With r2SCAN, we obtain for W2CuYBa4O12 (space group R-3m) an area-averaged γ of the equilibrium crystal shape (ECS) of 0.79 J/m^2, a dominant facet family's share of the equilibrium crystal shape (ECS) area of 40 %, an equilibrium morphology flatness of 1.48, an elongation of the equilibrium morphology of 1, an equilibrium morphology sphericity of 0.88 and a formation energy E_f of 5 nm NPs of -2.770 eV per atom.
Calculations on Na6Zn4O8 (space group P-1) with r²SCAN+rVV10 yield a magnetic moment per atom of 0.0 μB/atom.
Calculations on Mg2Si (dimagnesium silicide) (space group Fm-3m) with r2SCAN yield a volume of 21 Å³/atom. Experimentally, Mg2Si (Fm-3m) has a volume of 21.34 Å³/atom (diffraction).
With r2SCAN, we obtain for Pt2Te3 (space group R-3m) a rigidity modulus of 29 GPa and a Young's modulus of 72 GPa.